Computed values

BaLiBSe3 in C2/m, at 6 GPa
functional: r2SCAN+D3(BJ)-ATM
theoretical smallest direct gap: 1.541 eV

zinc-blende InSb in F-43m
functional: PET-OMat-S (machine-learned potential)
V/N: 36.5 Å^3/atom
observed: volume = 33.85 Å³/atom (diffraction)